Simulation summary

We ran MACE-MPA-0 (machine-learned potential) on Al₃In₂P₄Sb (space group Cm) and found that its wavenumber of the lowest-lying optical phonon at the Brillouin zone centre (negative if imaginary) is 63.47 1/cm. We ran HSE06 hybrid DFT on TaCu₃S₃Te (space group R3m) (+2.25% shear deformation between [0001] and [11̄00]) (remark: without LO-TO splitting) and found that its highest-frequency Γ mode without LO–TO splitting is 427 1/cm. When 1T-VTe₂ (space group P3̄m1) (-3% biaxial strain parallel to (0001)) is calculated with HSE12s, the calculated band-gap energy is 0.00 eV. When Au₃AsTe₄ (space group I4̄2m) (+1.5% biaxial strain parallel to (001)) is calculated with PET-OMAD-S (machine-learned potential) (remark: without LO-TO splitting), the highest-frequency Γ mode without LO–TO splitting is 177 1/cm. When MgZn5S3Se3 (space group P3m1) is calculated with DFT-LDA, the average electronic part of the relative permittivity is 6.346, the direction-averaged n(0) is 2.519 and the birefringence (ne − no) is -0.028. We ran r2SCAN meta-GGA on RhLaGe (space group P6̄m2) (lattice parameters set to LaNiGe values) and found that its electronic DOS in a window of about ±0.2 eV centered on the Fermi energy is 0.836 states/eV per atom, its average Fermi velocity is 3.618 10⁵ m/s, its direction-averaged ωp is 4.431 eV, its Drude plasma frequency for light polarized in the basal plane is 4.885 eV, its free-carrier plasma energy in the c direction is 3.342 eV and its orientation-averaged ρλ product is 12.72 10⁻¹⁶ Ω m². When Ga₅PAs₄ (space group I4̄m2) (+1.6% biaxial strain parallel to (001)) is calculated with DFT (PBEsol), the volume is 22.5 Å^3/atom. We ran r²SCAN+D3(BJ)-ATM on WNbSe₃Te (space group P3m1) and found that its volume is 22.8 Å^3/atom. We ran DFT-LDA on VSe2 (space group R-3m) (on the lattice of TaSe2) and found that its electronic DOS in a window of about ±0.2 eV centered on the Fermi energy is 0.661 states/eV per atom, its average Fermi velocity is 2.061 10⁵ m/s, its spin polarisation of the electronic states near the Fermi level is 19.81 % and its maximum local spin moment is 0.839 μ_B. Experimentally, TaSi2 (P6422) has a band gap of 0 eV (a metal, no gap). We ran r²SCAN+SOC on TaSi₂ (space group Cmcm) and found that its calculated band-gap energy is 0.00 eV. We ran BLYP on Al₂Sc₃N₅ (space group R3̄m) (remark: doubtful: it includes the strain energy of another functional's geometry) and found that its E_f is -1.82 eV per atom. When HgZn₃Ti₄ (space group I4/mmm) is calculated with r2SCAN meta-GGA, the E_f is -0.22 eV per atom. We ran DFT (PBEsol) on AgIn₂Ni₃ (space group P6/mmm) and found that its bulk modulus K is 119 GPa. When ZrMg₂O₄ (space group Pbam) (lattice parameters set to Mg₂TiO₄ values) is calculated with SCAN0, the calculated minimum direct energy gap is 6.501 eV. When VMg₂O₃ (space group Immm) is calculated with WC, the maximum local spin moment is 2.189 μ_B. When Hf₅S₃Se₅Te₂ (space group P3m1) is calculated with r²SCAN+D3(BJ), the E_f is -1.52 eV per atom. When Cd₂Au₂La (space group I4/mmm) is calculated with r2SCAN meta-GGA, the volume is 23.5 Å^3/atom. When Al₄PAs₃ (space group Pmm2) is calculated with r2SCAN meta-GGA, the wavenumber of the lowest-lying optical phonon at the Brillouin zone centre (negative if imaginary) is 93.29 1/cm, the orientation-averaged phonon thermal conductivity at 300 K is 57.13 W/m·K and the mean phonon thermal conductivity κph at 300 K, excluding phonon-isotope scattering is 57.13 W/m·K. We ran HSE06 hybrid DFT on GaAlIn₄P₂As₄ (space group Cm) (-0.75% biaxial strain parallel to (001)) and found that its longest As–neighbour distance in the first coordination sphere is 2.637 Å and its perpendicular strain ε⊥ along the (001) normal is 0.413 %. We ran PET-OMAD-S (machine-learned potential) on Al₂Ti₃Zr₃Si (space group P6̄2m) and found that its wavenumber of the lowest-lying optical phonon at the Brillouin zone centre (negative if imaginary) is 136.3 1/cm. We ran PET-MAD-S 1.6 (machine-learned potential) on VIr2Zn (space group P4/mmm) (remark: without LO-TO splitting) and found that its highest-frequency Γ mode without LO–TO splitting is 301 1/cm. We ran DD-RSH-CAM on Sn2ZrF8 (space group C2/m) and found that its calculated band-gap energy is 6.78 eV. We ran PET-OMat-S (machine-learned potential) on Sn₂Ni₃Cu₃ (space group Fmmm) (+1.5% biaxial strain parallel to (100)) (remark: without LO-TO splitting) and found that its highest-frequency Γ mode without LO–TO splitting is 244 1/cm. We ran HSE06 hybrid DFT on W₅TaTi₂ (space group C2/m) (+4.5% biaxial strain parallel to (001)) and found that its calculated band-gap energy is 0.00 eV.